DFT results

compound, symmetry, case, experimental value, method, remark, result
AuCuCd2Pb2, F222, +3% [001] uniaxial strain, -, PBE, -, longest Pb–X distance (X = first-shell neighbor) 3.854 Å
CoNiGe2, Pmc2_1, "uniaxially strained by +1% along [010], zero transverse strain", -, LDA, -, average nearest-neighbor distance ⟨d_NN⟩ 2.296 Å; shortest Co–X distance (X in the first shell) 2.289 Å; longest Co–X distance (X = first-shell neighbor) 2.842 Å
VWSSe3, P3m1, under biaxial strain of +1% in the (0001) plane, -, PBE+D3(BJ), -, unit-cell edge length a 3.279 Å; unit-cell parameter c 12.37 Å; volumetric mass density 7.264 g/cm^3; average nearest-neighbor distance ⟨d_NN⟩ 2.471 Å; shortest S–X distance (X in the first shell) 2.424 Å; longest S–X distance (X = first-shell neighbor) 2.424 Å
Nb3CrN4, C2/m, -, -, PBEsol, not the ground state, volumetric mass density 8.000 g/cm^3; average nearest-neighbor distance ⟨d_NN⟩ 2.098 Å; unit-cell edge length a 10.14 Å; b-axis lattice constant 3.061 Å; unit-cell parameter c 5.250 Å; angle between the a and c axes of the conventional cell 99.86 degrees
In5P3As2, Imm2, -, -, PET-OMAD-S+D3(BJ) (machine-learned potential), -, bulk modulus K 65 GPa
Ba3ZrSn2O9, P4/mmm, -, -, PBEsol, -, formation enthalpy -2.7 eV per atom
Cr3Ir, Pm-3n, -, volume 12.71 Å³/atom (diffraction), LDA, doubtful, volume 12 A^3/atom
CdHgZn2Se4, P3m1, under biaxial strain of +2% in the (11-20) plane, -, PBE, -, "strain energy E_s 4.990 meV per atom; average in-plane normal stress (+ tensile, − compressive) 1.574 GPa"
LaZnGa, P-6m2, -, -, SevenNet-0 (machine-learned potential), -, formation enthalpy -0.6 eV per atom
LuS, F-43m, -, -, PET-OMAD-S (machine-learned potential), -, ΔE relative to the B1 phase 267.7 meV per atom
wurtzite AgBr, P6_3mc, -, "AgBr (Fm-3m): Debye temperature 140 K (calorimetric, fit at T near theta/2); AgBr (rock salt, Fm-3m): Poisson's ratio 0.399 (single crystal, 300 K, Hill average of measured single-crystal constants, ultrasonic pulse)", PBEsol, -, single-crystal elastic constant C33 42.32 GPa; single-crystal elastic constant C44 3.41 GPa; isotropic Poisson ratio (VRH) 0.449; polycrystalline transverse sound velocity 0.844 km/s; Debye temperature from elastic constants 93.32 K
LaAgPb5, P4/mmm, under biaxial strain of +1.5% in the (001) plane, -, PBEsol, -, unit-cell edge length a 5.073 Å; unit-cell parameter c 7.874 Å; volumetric mass density 10.51 g/cm^3; average nearest-neighbor distance ⟨d_NN⟩ 3.132 Å; shortest La–X distance (X in the first shell) 3.434 Å; longest La–X distance (X = first-shell neighbor) 3.937 Å
Sc2InN3, Immm, -, -, PBE, -, theoretical E_g^dir 1.629 eV
Y2GeSiO7, Cm, -, -, mBJ, doubtful, directional harmonic mean hole mass ⟨1/m_h*⟩⁻¹ 3.836 mₑ
Mn3Se2, P4mm, shear strain of +2.25% between the [100] and [001] directions, -, WC, -, mean density of states in a window of roughly ±0.2 eV centred on E_F 0.916 states/eV per atom; DOS spin polarization near E_F -20.17 %; largest on-site spin moment 3.168 μB
chalcopyrite CuAlS2, I-42d, -, band gap 3.5 eV (optical absorption and thermoreflectance), r2SCAN0, -, theoretical band gap 4.0 eV
rhombohedral Sb, R-3m, -1.5% biaxial strain in the (0001) plane, -, PBEsol, -, strain perpendicular to the (0001) plane 1.768 %
Y3GaO6, R3, -, -, SevenNet-0 (machine-learned potential), without LO-TO splitting, highest-frequency Γ mode without LO–TO splitting 584 1/cm
cubic CaZrO3, -, -, -, GW (G₀W₀@LDA), -, theoretical E_g^dir 5.541 eV
GeTiO4, Cmmm, -, -, PBE, -, volume 10 A^3/atom
CdTe, -, -0.8% [001] uniaxial strain, unstrained CdTe (F-43m): volume 34.01 Å³/atom (diffraction), PBE, -, volume 36 A^3/atom
ScYAl2O6, I-42m, -, -, LAK, -, theoretical band gap 3.6 eV
PbHgS2, P3m1, -, -, PBEsol+U, -, volume 30 A^3/atom
Cd2InAl3O8, Cm, -, -, HSE06@PBE, -, theoretical band gap 2.7 eV